Simulation summary

Calculations on Ba4Ag3Ge20 (barium silver germanide) [Pm-3n, cubic] with HSEsol yield an enthalpy of formation of -0.29 eV atom⁻¹.
Calculations on Cs3Sb2I9 [P-3m1, trigonal] with HSE06, corrected for spin-orbit coupling yield an enthalpy of formation of -0.98 eV atom⁻¹.
Calculations on chalcopyrite CuAlS2 [I-42d] with LAK yield an enthalpy of formation of -1.01 eV atom⁻¹.
Calculations on HoIr [Pm-3m] with HSE06, corrected for spin-orbit coupling yield an enthalpy of formation of -0.97 eV atom⁻¹. Measurements on it find a formation enthalpy of -161 kJ/mol (298 K, high temperature calorimetry).
Calculations on KAg11V4O16 (potassium silver vanadium oxide) [Pbca, orthorhombic] with SCAN yield an enthalpy of formation of -1.36 eV atom⁻¹.
Calculations on SrBi2O6 (strontium bismuth oxide) [P-31m, trigonal] with DFT (PBE) yield an enthalpy of formation of -1.36 eV atom⁻¹.
With DFT (LDA), we obtain for defect chalcopyrite CdIn2Te4 an enthalpy of formation of -0.31 eV atom⁻¹.
With RPBE, we obtain for KBaB5O9 [P21/c, monoclinic] an enthalpy of formation of -2.43 eV atom⁻¹.
With DFT (PBE), we obtain for NaCeP2Se6 [P21/c, monoclinic] an enthalpy of formation of -0.76 eV atom⁻¹.
With HSEsol, we obtain for Cs2Ag2TiS4 (cesium silver titanium sulfide) [P42/mcm, tetragonal] an enthalpy of formation of -1.16 eV atom⁻¹.
With BEEF-vdW, we obtain for cubic Rb2SnBr6 an enthalpy of formation of -1.26 eV atom⁻¹.
With r²SCAN, corrected for spin-orbit coupling, we obtain for C15 ScIr2 [Fd-3m] an enthalpy of formation of -0.82 eV atom⁻¹. In experiments on ScIr2 (Fd-3m), the formation enthalpy is -198.9 kJ/mol (powder, direct synthesis calorimetry).
With r²SCAN+D4, we obtain for CdCr2Se4 spinel an enthalpy of formation of -0.86 eV atom⁻¹.
Calculations on Rb2CO3 [P21/c] with B3LYP yield an enthalpy of formation of -1.85 eV atom⁻¹. Experiment gives it a formation enthalpy of -269 kcal/mol (single crystal, 298 K).
Calculations on wurtzite ZnO with r²SCANh yield an enthalpy of formation of -1.67 eV atom⁻¹. In experiments on ZnO (P63mc), the formation enthalpy is -350 kJ/mol (wurtzite, 300 K).
Calculations on cubic VO with BLYP yield an enthalpy of formation of -1.79 eV atom⁻¹. In the lab, it shows a formation enthalpy of -431.8 kJ/mol (face-centred cubic, 298 K).
Calculations on gamma-Ag2WO4 [Fd-3m, cubic] with vdW-DF-cx yield an enthalpy of formation of -1.24 eV atom⁻¹. Experiment gives Ag2WO4 (phase not stated) a formation enthalpy of -221.2 kcal/mol (298 K).
With BLYP, we obtain for perovskite BaZrS3 [Pnma] an enthalpy of formation of -1.94 eV atom⁻¹.
Calculations on zincblende AlAs [F-43m, cubic] with hybrid DFT (HSE06) yield an enthalpy of formation of -0.62 eV atom⁻¹. In the lab, it shows a formation enthalpy of -27.8 kcal/mol (298 K).
With vdW-DF3-opt2, we obtain for malayaite (CaSnSiO5) an enthalpy of formation of -2.69 eV atom⁻¹.
With BLYP, we obtain for KLuW2O8 [C2/c] an enthalpy of formation of -2.69 eV atom⁻¹.
With DFT (PBE), we obtain for double perovskite Ba2CoWO6 an enthalpy of formation of -2.30 eV atom⁻¹.
With DFT (r2SCAN), we obtain for MoBr3 (molybdenum bromide) [Pmmn, orthorhombic] an enthalpy of formation of -0.81 eV atom⁻¹. Experimentally, MoBr3 (phase not stated) has a formation enthalpy of -284 kJ/mol (298 K).
Calculations on BeAlSiO4(OH) [P21/c, monoclinic] with B3LYP yield an enthalpy of formation of -2.81 eV atom⁻¹. Measurements on BeAlSiO4(OH) (P21/c) find a formation enthalpy of -2.9169 eV/atom (euclase, 298 K).